Compound	Symmetry	Case	Method	Result	measured
(110) tetragonal AgGaS<sub>2</sub> surface	-	4.1 Å thick	DFT-PBE	ionisation energy 6.3 eV	-
TlF<sub>3</sub>	R-3c, No. 167	-	MACE-MPA-0 (machine-learned potential)	V/N 18 Å³ per atom	TlF3 (Pnma): volume = 12.40 Å³/atom (diffraction)
NiSi	-	(001)-oriented film, ≈8 Å thick, Si → Al substitution at the outermost Si sites	DFT-PBE	WF 4.0 eV	-
Ta<sub>2</sub>NbC<sub>3</sub>	P-3m1, No. 164	Pb<sub>Ta</sub>, 1 of 8 replaced	DFT-PBE	density of states within about 0.4 eV of the Fermi energy 0.309 states/eV per atom	-
WMo2	C2/m	Pb substituting for Mo (next to 4 Mo and 4 W), 1 in 24	DFT-PBEsol	lattice parameter a 9.454 angstrom; lattice parameter b 4.456 angstrom; lattice constant c 5.456 angstrom; ⟨d<sub>NN</sub>⟩ (dopant site, 8-fold coordination) 2.812 angstrom; relative variation of the volume per atom 1.194 %	-
wurtzite GeC	P63mc	(10-10) surface, 5.6 Å film, hydrogen-capped	DFT (LDA)	ionisation energy 4.7 eV	-
(010) ordered Hf<sub>0.25</sub>Ti<sub>0.75</sub>N surface	C2/m, No. 12	7.6 Å thick	DFT (LDA)	computed E<sub>gap</sub> 0.0 eV	-
C11b WSi<sub>2</sub>	-	-	DFT-PBE	lattice parameter a 3.231 angstrom; lattice constant c 7.878 angstrom; theoretical density 9.691 g/cm³; mean nearest-neighbour distance 2.616 angstrom; closest atom–atom distance 2.609 angstrom	a = 3.212, c = 7.88 Å (tetragonal), density = 9.9 g/cm³ (300 K)